First-principles data

DFT (r2SCAN) gives LiSeAsS (Cm) an onset of strong absorption (10 per μm) of 0.815 eV, a reflectance at 589 nm of 37.93 %, a refractive index at 589 nm of 2.987, an extinction coefficient at 589 nm of 1.831, a refractive index at 193 nm of 2.157 and an extinction coefficient at 193 nm of 1.430.

PBEsol+DMFT predicts that TiGe (Cmmm) (on the lattice of TiSi) has a largest lasting moment of a d shell in the paramagnet of 0.088 μB, a largest instantaneous moment of a d shell of 1.611 μB and a mass enhancement of the quasiparticles of 1.139.

DFT (LDA) predicts that SrIn2CdCl6 (R3) (on the lattice of CaIn2CdCl6) has a calculated smallest direct gap of 2.983 eV.

HSE06+D3(BJ) predicts that WNb₂VSe₈ (Pmm2) has a volume of 20 Å³/atom.

hybrid DFT (HSE06) predicts that Mo4IrCoSi2 (P-4m2) has a magnetic moment of 0.2 μB/atom.

PET-OMat-S (machine-learned potential) gives GaZnNi₄Hf₂ (P-31m) a shear modulus (Hill average) of 60.77 GPa, a Young's modulus (Hill average) of 161.6 GPa, a highest zone-centre vibration of the computed cell of 260.0 cm⁻¹, an energy relative to the P-3m1 order of 1.936 meV/atom, a Poisson's ratio (Hill average) of 0.330 and a longitudinal speed of sound in a polycrystal of 4.775 km/s.

DFT (r2SCAN) predicts that ZnIrLaCa (Amm2) (-0.75% uniaxial strain along [001]) has a longest distance from Ca to its first shell of neighbours of 3.222 Å and a mean transverse strain of 0.205 %.

DFT (r2SCAN) predicts that Ru₂V₃ (P4/mmm) (+1% biaxial strain in the (110) plane) has a density of states within about 0.2 eV of the Fermi level of 1.088 states/eV per atom and a mean in-plane stress, positive in tension of 3.838 GPa.

DFT (r2SCAN) predicts that AlGaZn₂La (Imm2) (-0.5% biaxial strain in the (001) plane) has a volume of 20 Å³/atom.

SCAN+rVV10 gives CuCoTi₄ (P4/mmm) (-1% biaxial strain in the (110) plane) a density of states within about 0.2 eV of the Fermi level of 0.574 states/eV per atom, a spin polarisation near the Fermi level of -1.78 % and a largest spin moment on one atom of 1.122 μB.

DFT (r2SCAN) gives ZnLuGe (P6₃/mmc) (on the lattice of LaZnGe) a bulk modulus of 37 GPa.

DFT (r2SCAN) predicts that Ga₂NiCo₂RhFe₂ (P-4m2) has a formation energy of -0.3 eV/atom.

DFT-PBEsol gives monoclinic WO₃ (P2₁/c) a volume of 14 Å³/atom. As measured, WO3 (P21/c) has a volume of 13.24 Å³/atom (diffraction).

rev-vdW-DF2 gives V₃Te₂Se₄ (Cm) (+2% uniaxial strain along [010]) a density of states within about 0.2 eV of the Fermi level of 0.544 states/eV per atom, an energy relative to the unstrained cell of 2.214 meV/atom and a uniaxial stress, positive in tension of 1.837 GPa.

hybrid DFT (HSE06) predicts that Sc₄Ac₂O₈IBr (I4/mmm) has a calculated smallest direct gap of 3.201 eV.

DFT (r2SCAN) gives Al₂In₃N₂As₃ (R3m) a calculated band gap of 0.0 eV.

optB86b-vdW gives TiK₂N₂ (P-3m1) (-2.4% biaxial strain in the (0001) plane) a calculated band gap of 0.0 eV.

PET-OMat-S (machine-learned potential) gives Cd₅ScLu₄ (P4/mmm) a lowest optical phonon at the zone centre (negative if imaginary) of 39.96 cm⁻¹.

DFT (r2SCAN) predicts that Sr2CoGe (R3m) (-2% uniaxial strain along [0001]) has a density of states within about 0.2 eV of the Fermi level of 1.007 states/eV per atom, an energy relative to the unstrained cell of 1.795 meV/atom and a uniaxial stress, positive in tension of -0.900 GPa.

DFT (r2SCAN) gives Zn₂SrK₂Se₃S (P1) (P1 order with 41% unlike pairs) a volume of 28 Å³/atom.

TASK predicts that Lu2O3 (Cmcm) has an onset of strong absorption (10 per μm) of 5.310 eV, a reflectance at 589 nm of 10.73 %, a refractive index at 589 nm of 1.974, an extinction coefficient at 589 nm of 0.000, a refractive index at 193 nm of 2.354 and an extinction coefficient at 193 nm of 0.244. In the lab, Lu2O3 (Ia-3) shows a refractive index of 1.91 (ceramic).

GW (G₀W₀@r²SCAN) predicts that B₄P₃As (P3m1) has a calculated band gap of 1.7 eV.

PET-OMat-S (machine-learned potential) predicts that TaWRh4Ni2 (C2) has a volume of 14 Å³/atom.

hybrid DFT (HSE06) gives SnAl₅Ag₁₂ (P-62m) a calculated band gap of 0.0 eV.